DFT results

formula, symmetry, case, functional, remark, top zone-centre optical mode [1/cm], experiment
Ag2HgSiSSe3, Cm, -, DFT (r2SCAN), without LO-TO splitting, 497, -
Pb3CdSe2Te2, R3m, -, DFT (LDA), without LO-TO splitting, 143, -
Nb2SnSe6, P-3m1, -, rev-vdW-DF2, without LO-TO splitting, 278, -
Ba2MnZn2As2O2, I4/mmm, -1% biaxial strain in the (001) plane, DFT (PBEsol), without LO-TO splitting, 393, -
Ba2AgSb, R3m, -, PET-MAD-S 1.6+D3(BJ) (machine-learned potential), without LO-TO splitting, 118, -
epsilon-Bi2O3, Pccn, -1.5% biaxial strain in the (100) plane, DFT (r2SCAN), without LO-TO splitting, 615, -
Mg3BeS2Se2, R3m, -, r2SCAN+D3(BJ), without LO-TO splitting, 610, -
Ba2SeH2, I4/mmm, -, AM05, without LO-TO splitting, 843, -
LuPd2Sn, Fm-3m, -, hybrid DFT (HSE06), without LO-TO splitting, 135, -
α-GeTe, -, "+1.5% shear, axes [0001] and [1-100]", AM05, without LO-TO splitting, 123, unstrained GeTe (R3m): highest zone-centre phonon 123 cm⁻¹ (Raman)
NaLi2As, R3m, -, hybrid DFT (HSE06), without LO-TO splitting, 449, -
In2Ga4P3Bi3, P3m1, -, PET-OMat-S (machine-learned potential), without LO-TO splitting, 316, -